Simulation summary

- Au3Mo (R-3m): DFT (PBEsol) volume 16.5 Å³/atom
- Cd6SSeTe4 (Cm): vdW-DF2 volume 37.1 Å³/atom
- AgWHf (P4/nmm): PET-OMAD-S (machine-learned potential) volume 17.5 Å³/atom
- MgSrSi4 (P6/mmm): PET-OMat-S (machine-learned potential) volume 19.8 Å³/atom
- Ti2LaBaO6 (P4/mmm): DFT (r2SCAN) volume 12.5 Å³/atom
- TaGaSrO5 (C2/c): DFT (r2SCAN) volume 13.7 Å³/atom
- InAl3N4 (Pm-3m): DFT (r2SCAN) volume 9.6 Å³/atom
- Zn2Hg3Se5 (Cm), +1% axial strain in the [100] direction: DFT (PBEsol) volume 26.2 Å³/atom
- U4Te3O4 (I4/mmm), +3% uniaxial strain along [001]: DFT (PBEsol) volume 19.1 Å³/atom
- PdMoS4 (P21/c): mBEEF volume 16.7 Å³/atom
- Al4CoMgO8 (F-43m): hybrid DFT (HSE06) volume 9.4 Å³/atom
- InPdCoHf (P42/mmc): MACE-MPA-0 (machine-learned potential) volume 16.5 Å³/atom
- 8H-silicon carbide, (11-20) plane strained biaxially by -1.6%: DFT (r2SCAN) volume 10.1 Å³/atom; vs lab value: unstrained SiC (8-layer polytype, P63mc): volume = 10.34 Å³/atom (diffraction)
- Zn2PbBaO2S2 (P3m1): vdW-DF-cx volume 20.4 Å³/atom
- PdSnF6 (R-3m): hybrid DFT (HSE06) volume 13.3 Å³/atom
- In4HgP4Te (R3m): DFT (PBEsol) volume 27.0 Å³/atom
- CoIn3 (P42/mnm): PET-OMat-S (machine-learned potential) volume 21.2 Å³/atom; vs lab value: volume = 20.68 Å³/atom (diffraction)
- Zr3Ni2Cu (Cmmm): DFT (PBEsol) volume 16.2 Å³/atom
- Co2PtNi (P4/mmm): PET-OMat-S (machine-learned potential) volume 12.2 Å³/atom
- FePtNi2Si5 (Imm2): N12 volume 13.2 Å³/atom
- Pd3PtP (C2/m), (001) plane strained biaxially by -1%: mBEEF volume 14.6 Å³/atom
- MgAuNb (P63/mmc): MS1 volume 17.3 Å³/atom
- Mo5Al (Cmmm), (010) plane strained biaxially by +0.75%: PET-OMat-S (machine-learned potential) volume 15.7 Å³/atom
- gamma-GaSe (R3m): rev-vdW-DF2 volume 24.9 Å³/atom; vs lab value: GaSe (P63/mmc): volume = 24.24 Å³/atom (diffraction)
- NiCo3V2Si6 (R3m): MACE-MPA-0 (machine-learned potential) volume 13.4 Å³/atom
- SnCd2SSe2 (P-3m1): DFT (PBEsol) volume 22.7 Å³/atom
- HfPdRuGa (F-43m): MACE-MPA-0 (machine-learned potential) volume 15.8 Å³/atom
- FeAl5V2 (P-4m2): MACE-MPA-0 (machine-learned potential) (remark: not the ground state) volume 13.9 Å³/atom
- CuRuP (F-43m): MS1 volume 13.3 Å³/atom
- Mg4IrPtAl2 (P-6m2), -1% biaxial strain in the (0001) plane: DFT (PBEsol) volume 17.2 Å³/atom
- trinickel tetrasulfide (C2/m): DFT (PBEsol) volume 13.7 Å³/atom; vs lab value: Ni3S4 (Fd-3m): volume = 16.05 Å³/atom (diffraction)
- CdLiLaAs2 (P3m1), (0001) plane strained biaxially by -0.75%: DFT (r2SCAN) volume 23.8 Å³/atom